According to HSE06, the (1 0 0) surface plane of NiPd2 in I4/mmm (film 4.1 angstroms in thickness) has a theoretical bandgap energy of 0.00 eV.
According to HSE06, the (1 0 0) surface plane of Fe2Ge2Y in I4/mmm (film 7.9 angstroms in thickness) has a theoretical bandgap energy of 0.00 eV. In the lab, bulk Fe2Ge2Y (I4/mmm) shows a band gap of 0 eV (a metal, no gap).
According to vdW-DF-cx, Pd6AgAl2 in Fmmm has a theoretical bandgap energy of 0.00 eV.
At the HISS level, the (0 0 1) surface plane of LiO6ScSi2 clinopyroxene in C2/c (film 7.5 angstroms in thickness) shows a theoretical bandgap energy of 5.10 eV.
According to r²SCAN, the (1 0 1) surface plane of Nb2O6Ta in P4_2/mnm (film 8.6 angstroms in thickness) has a theoretical bandgap energy of 0.00 eV.
At the HISS level, Hf3N4Nb in R-3m shows a theoretical bandgap energy of 0.00 eV.
At the HSE12 level, the (11-20) surface plane of C3Mo4 in R3m (film 7.5 angstroms in thickness) shows a theoretical bandgap energy of 0.00 eV.
According to HISS, the (1 0 0) surface plane of PtTe5 in P2/m (film 5.1 angstroms in thickness) has a theoretical bandgap energy of 0.00 eV.
According to HSE06+D3(BJ), an isolated sheet of Pt2Se10Sn2Ti in C2/m (2L) has a theoretical bandgap energy of 0.79 eV.
According to HISS, the (1 0 0) surface plane of Hf4IrRu3 in I4/mmm (film 4.6 angstroms in thickness) has a theoretical bandgap energy of 0.00 eV.
According to r²SCAN, the (0 1 0) surface plane of NbTi3 in Amm2 (film 4.7 angstroms in thickness) has a theoretical bandgap energy of 0.00 eV. Experimentally, bulk NbTi3 (phase not stated) has a band gap of 0 eV (a metal, no gap).
At the HSE06 level, the (100) surface of MgTe in P42/mnm (11.6 Å film) shows a theoretical bandgap energy of 3.42 eV. Experiment gives bulk MgTe (phase not stated) a band gap of 3.5 eV (approximate).